Calculated properties

DFT-PBEsol predicts that LiYbW2O8 in P2/c has a cell volume per atom of 11.9 Å³ per atom. Experiment gives it a volume of 11.82 Å³/atom (diffraction).

revPBE gives B2 CsBr a longitudinal elastic wave velocity of 1.92 km s⁻¹, a transverse sound velocity of 1.02 km s⁻¹ and a Debye temperature of 86.5 K. When CsBr (Pm-3m) is measured, the longitudinal speed of sound is 2.491 km/s (CsCl type, single crystal, 286 K, Hill average of single-crystal constants, ultrasonic pulse), the transverse speed of sound is 1.408 km/s (CsCl type, single crystal, 298 K, Hill average of single-crystal constants, ultrasonic pulse) and the Debye temperature is 148.8 K.

BEEF-vdW, with its ensemble's spread predicts that Mg2Cu in Fddd has a formation enthalpy of -0.11 eV per atom. Measurements on Mg2Cu (Fddd) find a formation enthalpy of -29 kJ/mol (by calorimetry).

PBE0 gives Heusler Ni2TiIn a spin magnetic moment of Ni of 0.27 Bohr magnetons and a spin magnetic moment of Ti of 0.38 Bohr magnetons.

DFT-HSE06 gives Pd2ZrGa in Fm-3m a formation enthalpy of -0.86 eV per atom.

DFT-PBEsol gives spinel ZnCr2S4 a rigidity modulus μ of the isotropic aggregate of 39.5 GPa, a Young's modulus (isotropic average) of 104 GPa, an isotropic Poisson's ratio of 0.320, an elastic constant C11 of 143 GPa, an elastic constant C12 of 73.6 GPa and an elastic constant C13 of 73.6 GPa.

revTPSS predicts that In4Se3 in Pnnm has a formation enthalpy of -0.41 eV per atom.

MS2 predicts that YNiGe3 in Cmmm has a cell volume per atom of 17.5 Å³ per atom.